AgSiAs in R3m; vdW-DF3-opt2; E_f: 0.11 eV atom⁻¹
Ba2SrAl2As4 in C2/m; r2SCAN+D3(BJ)-ATM; E_f: -1.16 eV atom⁻¹
ZrTiS4 in P-1; PET-OMAD-S (machine-learned potential); E_f: -1.40 eV atom⁻¹
SrLaZn3In in P3m1; HSE06; E_f: -0.40 eV atom⁻¹
Sc2In2N in R-3m; r2SCAN+rVV10; E_f: -1.10 eV atom⁻¹
CsKFeGeTe4 in I222; PET-OMat-S (machine-learned potential); E_f: -0.45 eV atom⁻¹
Ti3Ru in Immm; rVV10; E_f: -0.39 eV atom⁻¹
TaNbVN3 in P3; vdW-DF-cx (remark: doubtful: it includes the strain energy of another functional's geometry); E_f: -1.28 eV atom⁻¹
Mn2Pb in P63/mmc; LDA (remark: doubtful: it includes the strain energy of another functional's geometry); E_f: 0.73 eV atom⁻¹
ScAgTe2 in P-3m1; HSE06 (remark: doubtful: it includes the strain energy of another functional's geometry); E_f: -0.98 eV atom⁻¹
MgCu4Zn2Ga in P4/mmm; r2SCAN; E_f: -0.10 eV atom⁻¹
RbBa2TaO5 in Immm; LDA (remark: doubtful: it includes the strain energy of another functional's geometry); E_f: -2.97 eV atom⁻¹
TiZn in Cmmm; PBEsol; E_f: -0.21 eV atom⁻¹
CaMg2AsSb in P3m1; r2SCAN; E_f: -0.99 eV atom⁻¹
ordered Hf0.5Ti0.5O2 in P21/m; LDA; E_f: -3.59 eV atom⁻¹; vs experiment: HfTiO4 (orthorhombic alpha-PbO2 type, disordered, Pbcn): formation enthalpy -2034 kJ/mol (powder, 298 K, oxide-melt solution calorimetry with tabulated oxide enthalpies)
ordered LaGe0.5Si0.5 in Pmc21; vdW-DF3-opt2; E_f: -0.80 eV atom⁻¹
Ta2WNb2C5 in P3m1; PBEsol; E_f: -0.23 eV atom⁻¹
Sc3NbO in Pm-3m; PBEsol; E_f: -1.14 eV atom⁻¹
Sn2Cd3S2Te3 in R-3m; rVV10 (remark: doubtful: it includes the strain energy of another functional's geometry); E_f: -0.35 eV atom⁻¹
Hg3PClI2 in Pm; HSE06; E_f: -0.40 eV atom⁻¹
Ni2SnPbO6 in R3; PBEsol; E_f: -1.00 eV atom⁻¹
Zr2Zn3In in Pmm2; SevenNet-0 (machine-learned potential); E_f: -0.27 eV atom⁻¹
SrCaNI in R-3m; PET-OMAD-S+D3(BJ) (machine-learned potential); E_f: -1.48 eV atom⁻¹
In3Al2P2Sb3 in R3m; MACE-MPA-0 (machine-learned potential); E_f: -0.14 eV atom⁻¹
NbZr2SiC4 in P3m1; r2SCAN+D3(BJ); E_f: -0.16 eV atom⁻¹
Zr5VN6 in P-3m1; LDA (remark: not the ground state; doubtful: it includes the strain energy of another functional's geometry); E_f: -2.01 eV atom⁻¹
AlZn3 in R-3m; HSE06 (remark: doubtful: it relaxed to a cell whose proportions differ from the given one's by over 8%); E_f: 0.04 eV atom⁻¹
Na2PbGeTe4 in I-42m; r2SCAN+rVV10; E_f: -0.56 eV atom⁻¹
CuAgHgGeSe3Te in P1; r2SCAN; E_f: -0.23 eV atom⁻¹
KTlS in P21/m; r2SCAN+rVV10+SOC; E_f: -0.89 eV atom⁻¹
Hg3STe2 in C2; PBEsol; E_f: -0.12 eV atom⁻¹
lithium hexafluorotantalate in Fm-3m; MS2; E_f: -3.11 eV atom⁻¹